Simulation summary

r2SCANh predicts that B-V2O5 (C2/c) has a theoretical smallest direct gap of 2.65 eV, a mass density of 4.27 g/cm³ and a signed distance to the hull of all other phases (positive above) of 59 meV/atom. Measurements on V2O5 (Pmmn) find a smallest direct gap of 2.3 eV (powder, diffuse reflectance) and a density of 3.357 g/cm³.